{"formula": "(101) scheelite lanthanum niobate surface", "case": "slab thickness = 9.7 Å", "xc": "HSE06 hybrid DFT", "computed minimum direct band gap [eV]": 5.415, "measured": "bulk LaNbO4 (monoclinic fergusonite, C2/c): band gap = 4.35 eV (powder, UV-vis diffuse reflectance)"}
{"formula": "ordered Ba2.5Sr0.5Mg2", "sg": "P4/mmm", "case": "substitutional Li on the Mg site (site 1 of 2), 1 in every 16 substituted", "xc": "r2SCAN meta-GGA", "substitution energy [eV]": 0.13}
{"formula": "SrZnCl4", "sg": "I41/a", "xc": "HSE06 hybrid DFT", "computed energy band gap [eV]": 5.92}
{"formula": "(100) Li5CuO4 surface", "sg": "C2/m", "case": "slab thickness = 4.5 Å", "xc": "DFT (PBEsol)", "IP [eV]": 5.42}
{"formula": "Co2AgAl", "sg": "P-6m2", "xc": "PET-OMat-S (machine-learned potential)", "remark": "without LO-TO splitting", "maximum zone-center phonon frequency (no LO-TO splitting) [1/cm]": 326}
{"formula": "tricobalt boride", "sg": "Pnma", "xc": "DFT (PBEsol)", "formation energy per atom [eV atom⁻¹]": -0.22}
{"formula": "ordered HgSe0.25S0.75", "sg": "Cm", "xc": "Stillinger-Weber (force field)", "incompressibility [GPa]": 64}
{"formula": "RbK2PtO4", "sg": "I-4m2", "xc": "DFT (PBEsol)", "elastic constant C33 [GPa]": 39.30, "elastic constant C44 [GPa]": 11.58, "polycrystalline Poisson's ratio ν (Hill average)": 0.278, "longitudinal sound speed in the polycrystalline material [km s⁻¹]": 3.611, "polycrystalline shear wave velocity [km s⁻¹]": 2.004, "Debye temperature (elastic) [K]": 253.9}
{"formula": "palladium silicide", "sg": "P31m", "case": "substitutional Bi on the Pd site (4-fold site), 1 in every 18 substituted", "xc": "r2SCAN meta-GGA", "lattice constant c [angstrom]": 3.481, "mean dopant–neighbour distance over the 4 closest atoms [angstrom]": 2.836, "ΔV_atom/V_atom [%]": 6.020}
{"formula": "Zr5Te4", "sg": "I4/m", "case": "(101) surface, 10.8 Å film", "xc": "r2SCAN meta-GGA", "mean distance to the closest neighbouring atom [angstrom]": 2.880, "distance between the top and bottom atomic planes of the slab [angstrom]": 9.575, "shortest nearest-neighbor distance [angstrom]": 2.768}
{"formula": "Mg2PdZn5", "sg": "I4/mmm", "case": "substitutional Mn on the Mg site, 1 in every 8 substituted", "xc": "HSEsol", "remark": "doubtful", "total spin moment ms of the cell [μ_B]": 4.176}
{"formula": "Sr2Ni3", "case": "(100) film, about 8 Å thick, with Eu for the outermost Sr", "xc": "HISS", "electron spin polarization in an energy window around EF [%]": 29.14, "highest spin magnetic moment among all atomic sites [μ_B]": 6.988}
{"formula": "(100) Cd3Zn2S3Te2 surface", "sg": "I-4m2", "case": "slab thickness = 8.4 Å", "xc": "N12", "remark": "doubtful: it includes the strain energy of another functional's geometry", "E_surf [J/m^2]": 0.21}
{"formula": "(110) Ti2MoAu surface", "sg": "Fm-3m", "case": "slab thickness = 6.7 Å", "xc": "HSE06 hybrid DFT", "work function [eV]": 4.49}
{"formula": "TiPdGe", "sg": "P-6m2", "xc": "SevenNet-l3i5 (machine-learned potential)", "volume per atom [Å³ per atom]": 15.9, "measured": "TiPdGe (P-62m): volume = 15.52 Å³/atom (293 K, diffraction)"}
{"formula": "Ta2RuAl3", "sg": "P63/mmc", "xc": "DFT (PBEsol)", "incompressibility [GPa]": 191}
{"formula": "Ta4Al3", "sg": "P6/mmm", "case": "neutral Ta vacancy (15-fold site), 28-atom cell, Al-rich growth conditions", "xc": "HSE06 hybrid DFT", "remark": "doubtful: it includes the strain energy of another functional's geometry", "E_f [eV]": 2.68}
{"formula": "Cs4IrO4", "sg": "C2/m", "xc": "r2SCAN meta-GGA", "a [angstrom]": 10.44, "b [angstrom]": 6.747, "lattice constant c [angstrom]": 6.732, "crystallographic density Dx [g/cm3]": 5.829, "mean distance to the closest neighbouring atom [angstrom]": 2.401, "β angle of the conventional unit cell [deg]": 108.8, "measured": "b = 6.716, c = 6.604 Å (single crystal, X-ray diffraction, on the paper's own axes)"}
{"formula": "(110) CaAgGe2 surface", "sg": "Pnma", "case": "slab thickness = 9.2 Å", "xc": "HISS", "work function [eV]": 4.13}
{"formula": "LaScAl2", "sg": "Fm-3m", "case": "substitutional Ti on the Sc site, 1 in every 8 substituted", "xc": "r2SCAN meta-GGA", "remark": "doubtful", "substitution energy [eV]": 1.11}
{"formula": "barium nickelate", "sg": "P63mc", "case": "substitutional Ir on the Ni site, 1 in every 6 substituted", "xc": "r2SCAN meta-GGA", "remark": "doubtful", "total spin moment ms of the cell [μ_B]": 1, "highest spin magnetic moment among all atomic sites [μ_B]": 0.595}
{"formula": "Nb5Au", "sg": "P-1", "xc": "DFT (PBEsol)", "Debye temperature (elastic) [K]": 295.1}
{"formula": "ordered In0.5Ga0.5Sb", "sg": "Pmc21", "xc": "DFT (PBEsol)", "incompressibility [GPa]": 46}
{"formula": "FePt6Cu", "sg": "P4/mmm", "xc": "DFT (PBEsol)", "average DOS within approximately ±0.4 eV of the Fermi level [states/eV per atom]": 0.884, "electron spin polarization in an energy window around EF [%]": -9.96, "highest spin magnetic moment among all atomic sites [μ_B]": 3.218}
{"formula": "(100) RbBaBr3 surface", "sg": "Pmmn", "case": "slab thickness = 4.9 Å", "xc": "r2SCAN meta-GGA", "IP [eV]": 6.59}
{"formula": "Sc5Te3", "sg": "P63/mcm", "xc": "PET-OMAD-S (machine-learned potential)", "formation energy per atom [eV atom⁻¹]": -0.94}
{"formula": "FrAsH", "sg": "C2/m", "case": "(010) surface, 8.6 Å film", "xc": "HSE06 hybrid DFT", "electron affinity χ [eV]": 2.52}
{"formula": "(100) Cr3Al4 surface", "sg": "I4/mmm", "case": "slab thickness = 7.5 Å", "xc": "optB86b-vdW", "remark": "doubtful: it includes the strain energy of another functional's geometry", "E_surf [J/m^2]": 2.40}
{"formula": "(110) CoPt3Cu2 surface", "sg": "Pmm2", "case": "slab thickness = 4.3 Å", "xc": "HSE06 hybrid DFT", "work function [eV]": 5.26}
{"formula": "(100) BaI4 surface", "sg": "P-1", "case": "slab thickness = 5.7 Å", "xc": "r2SCAN meta-GGA", "electron affinity χ [eV]": 4.59}
{"formula": "(11-20) CsInVCl6 surface", "sg": "P312", "case": "slab thickness = 9.8 Å", "xc": "HISS", "remark": "not the ground state; doubtful: the result may owe much to the strain of another method's geometry", "electron affinity χ [eV]": 5.76}
{"formula": "Y4N2S2Se", "sg": "C2/m", "xc": "HSE06 hybrid DFT", "computed energy band gap [eV]": 2.28}